| Compound | Space group | System | lab value | Functional | Ionization potential (IP) [eV] |
|---|---|---|---|---|---|
| monoclinic Ge$_{2}$SSe | P2$_{1}$/m, monoclinic | atomically thin sheet, number of layers: 4 | Ge2SSe (alloy, Pnma): ionisation energy = 5.6 eV (XPS) | rVV10 | 4.93 |
| orthorhombic Sc$_{2}$GaN$_{3}$(100) surface | Cmc2$_{1}$, orthorhombic | 16.1-Å-thick slab | - | DFT-r2SCAN | 3.05 |